DFT results

Hf2ZrSnS8 (P2/m), +3.6% biaxial strain in the (001) plane by MACE-MPA-0+D3(BJ) (machine-learned potential) => average volume per atom 23.0 Å³/atom
HgCd$_{3}$S$_{2}$Se$_{2}$ (P3m1, #156) by PBEsol => average volume per atom 26.7 Å³/atom
ZrV$_{4}$N$_{5}$ (Immm, #71), +2.4% strain applied along the [100] axis by MACE-MPA-0 (machine-learned potential) => average volume per atom 9.6 Å³/atom
NiCdO4 (Amm2) by rev-vdW-DF2 => average volume per atom 10.7 Å³/atom
GeSi$_{3}$ (Fmm2, #42) by PBE => average volume per atom 22.4 Å³/atom
Zr$_{2}$Ni$_{12}$P$_{7}$ (P$\bar{6}$, #174) by PBE => average volume per atom 11.9 Å³/atom [experimental value: volume = 11.93 Å³/atom (diffraction)]
Ga$_{4}$P$_{3}$As (Amm2, #38) by LDA => average volume per atom 20.2 Å³/atom
Ba2ZrTiO6 (I4/mmm) by PBEsol => average volume per atom 13.5 Å³/atom
sodium antimonite (NaSbO$_{2}$) (P4mm, #99), -2% isotropic strain within the (110) plane by PBEsol (remark: doubtful) => average volume per atom 14.4 Å³/atom
magnesium metatitanate (MgTiO$_{3}$) (Cm, #8) by MACE-MPA-0 (machine-learned potential) => average volume per atom 10.2 Å³/atom [experimental value: MgTiO3 (R-3): volume = 10.25 Å³/atom (diffraction)]
Cs$_{2}$AgScCl$_{6}$ (P4/mmm, #123) by PBEsol => average volume per atom 28.4 Å³/atom
InGa$_{3}$TeSe$_{3}$ (P3m1, #156), +3% strain applied along the [11$\bar{2}$0] axis by PBE+D3(BJ) => average volume per atom 27.4 Å³/atom
KScSn$_{2}$O$_{6}$ (Amm2, #38) by PBEsol => average volume per atom 13.3 Å³/atom
WMo (Ama2, #40) by PBEsol => average volume per atom 15.7 Å³/atom
Hf$_{2}$ZrTi$_{2}$N$_{5}$ (Cm, #8), -1.2% isotropic strain within the (010) plane by PBE => average volume per atom 10.8 Å³/atom
GaBAsSb (P3m1, #156) by SevenNet-l3i5 (machine-learned potential) => average volume per atom 19.8 Å³/atom